First-principles data

| Formula | Space group | System | experimental value | Theory | Remark | Result |
|---|---|---|---|---|---|---|
| thoreaulite (Ta$_{2}$SnO$_{6}$) | - | iron at the tantalum position (Fe$_{Ta}$), 1 in 8 | - | r2SCAN+rVV10 | - | computed largest eigenvalue gap in the neighborhood of the Fermi level 0.322 eV; computed HOMO-LUMO gap 0.112 eV |
| BaPdI$_{4}$O$_{12}$ | P1 | tin at the iodine position (Sn$_{I}$) (site 3 of 4), 12.5% Sn | undoped BaPdI4O12 (P1): band gap = 1.97 eV (UV-vis diffuse reflectance) | HSE06 | doubtful: the cell isn't fully relaxed | computed largest eigenvalue gap in the neighborhood of the Fermi level 1.872 eV; computed HOMO-LUMO gap 1.872 eV; net spin magnetization integrated over the cell 1 μB; max. atomic spin moment m$_{s}$ 0.417 μB |
| NbVO5 | Pnma | - | - | HSE06 | - | computed largest eigenvalue gap in the neighborhood of the Fermi level 3.268 eV; computed HOMO-LUMO gap 3.268 eV |
| H$_{8}$CdCuO$_{4}$Cl$_{4}$ | P-1 | neutral cadmium self-interstitial (Cd$_{i}$), 36-atom cell | - | SOGGA11 | - | computed largest eigenvalue gap in the neighborhood of the Fermi level 2.079 eV; computed HOMO-LUMO gap 2.079 eV |
| Ba$_{2}$V$_{3}$O$_{9}$ | P2$_{1}$ | - | - | r2SCAN0 | doubtful | computed largest eigenvalue gap in the neighborhood of the Fermi level 4.152 eV |
| ScSi$_{2}$NbO$_{8}$ | I-4 | - | - | DD-RSH-CAM | - | computed largest eigenvalue gap in the neighborhood of the Fermi level 5.567 eV; computed HOMO-LUMO gap 5.567 eV |
| Cd$_{2}$SnO$_{4}$ (cadmium orthostannate) | Pbam | - | - | LC-ωPBE | - | computed largest eigenvalue gap in the neighborhood of the Fermi level 7.451 eV; computed HOMO-LUMO gap 7.451 eV |
| GaVO$_{4}$ (gallium orthovanadate) | Cmcm | - | - | HSE06 | - | computed largest eigenvalue gap in the neighborhood of the Fermi level 4.771 eV; computed HOMO-LUMO gap 4.771 eV |
| Sb$_{4}$STe$_{5}$ | Pm | bromine at the tellurium position (Br$_{Te}$) (site 2 of 5), 1 in 20 | - | optB88-vdW | - | computed largest eigenvalue gap in the neighborhood of the Fermi level 0.330 eV; computed HOMO-LUMO gap 0.000 eV |
| SnGe$_{3}$O$_{8}$ | P2/m | - | - | HISS | - | computed largest eigenvalue gap in the neighborhood of the Fermi level 4.899 eV; computed HOMO-LUMO gap 4.899 eV |
| ZrSn2Se6 | P-3m1 | - | - | rVV10 | - | computed largest eigenvalue gap in the neighborhood of the Fermi level 0.221 eV; computed HOMO-LUMO gap 0.221 eV |
| Bi$_{3}$SbSe$_{3}$ | P2$_{1}$/m | germanium at the bismuth position (Ge$_{Bi}$) (next to 1 Sb and 5 Se), 1 in 12 | - | LDA | doubtful: the cells may differ in a second way, such as a distortion that only some of them made, so their differences needn't come from the stated change | computed largest eigenvalue gap in the neighborhood of the Fermi level 0.306 eV; computed HOMO-LUMO gap 0.000 eV |
| ScAgSn$_{2}$Se$_{4}$ | P2/m | neutral tin-site vacancy (V$_{Sn}$) (site 1 of 2), 32-atom cell | - | HSE06 | - | computed largest eigenvalue gap in the neighborhood of the Fermi level 0.741 eV; computed HOMO-LUMO gap 0.000 eV |
| Tl$_{3}$SCl | C2/m | neutral thallium-site vacancy (V$_{Tl}$) (next to 3 Cl and 1 S), 30-atom cell | - | rVV10 | - | computed largest eigenvalue gap in the neighborhood of the Fermi level 0.466 eV; computed HOMO-LUMO gap 0.000 eV |
| GaAl$_{2}$As$_{2}$Sb | P1 | neutral gallium-on-arsenic antisite (Ga$_{As}$) (site 2 of 4), 48-atom cell | - | HSE06 | doubtful: the moment doesn't fit the electron count, so bands are partly filled on this k-mesh | computed largest eigenvalue gap in the neighborhood of the Fermi level 0.206 eV; computed HOMO-LUMO gap 0.000 eV; net spin magnetization integrated over the cell 0.760 μB; max. atomic spin moment m$_{s}$ 0.150 μB |
| YSc$_{2}$InN$_{4}$ | C2/m | neutral nitrogen-site vacancy (V$_{N}$) (next to 1 In, 3 Sc and 2 Y), 32-atom cell | - | optPBE-vdW | - | computed largest eigenvalue gap in the neighborhood of the Fermi level 0.531 eV; computed HOMO-LUMO gap 0.000 eV |
| Y$_{2}$Zr$_{2}$O$_{7}$ (yttrium zirconate) | C2/m | fluorine at the oxygen position (F$_{O}$) (4-fold site), 1 in 21 | - | DD-RSH-CAM | - | computed largest eigenvalue gap in the neighborhood of the Fermi level 4.764 eV; computed HOMO-LUMO gap 2.345 eV; net spin magnetization integrated over the cell 1 μB; max. atomic spin moment m$_{s}$ 0.184 μB |
| Al4GaB7P12 | Cm | close pair | - | HSE06 | - | computed largest eigenvalue gap in the neighborhood of the Fermi level 0.987 eV; computed HOMO-LUMO gap 0.987 eV |
| Cd4SSeTe2 | I-42m | - | - | HSE06 | - | computed largest eigenvalue gap in the neighborhood of the Fermi level 1.357 eV; computed HOMO-LUMO gap 1.357 eV |
| InPS2Se2 | P1 | Ga substituting for In, 1 in 6 | - | r²SCAN | - | computed largest eigenvalue gap in the neighborhood of the Fermi level 2.226 eV; computed HOMO-LUMO gap 2.226 eV |
| LiCl$_{2}$ | P-1 | neutral chlorine-on-lithium antisite (Cl$_{Li}$), 24-atom cell | - | evGW0@r2SCAN | - | computed largest eigenvalue gap in the neighborhood of the Fermi level 4.925 eV; computed HOMO-LUMO gap 4.925 eV |
| Mg3Zn5S5Te3 | P3m1 | Sb substituting for S (site 5 of 5), 1 in 15 | - | r²SCAN | doubtful: the moment doesn't fit the electron count, so bands are partly filled on this k-mesh | computed largest eigenvalue gap in the neighborhood of the Fermi level 0.877 eV; computed HOMO-LUMO gap 0.000 eV |
| Al$_{3}$PAsSb | P1 | - | - | DD-PBE0 | - | computed largest eigenvalue gap in the neighborhood of the Fermi level 1.170 eV; computed HOMO-LUMO gap 1.170 eV |
| moissanite-6H (carborundum) | - | copper at the silicon position (Cu$_{Si}$) (site 1 of 3), 1 in 24 | undoped SiC (6H, P63mc): band gap = 3.02 eV (indirect) | r2SCAN+rVV10 | doubtful: the moment doesn't fit the electron count, so bands are partly filled on this k-mesh | computed largest eigenvalue gap in the neighborhood of the Fermi level 0.891 eV; computed HOMO-LUMO gap 0.000 eV |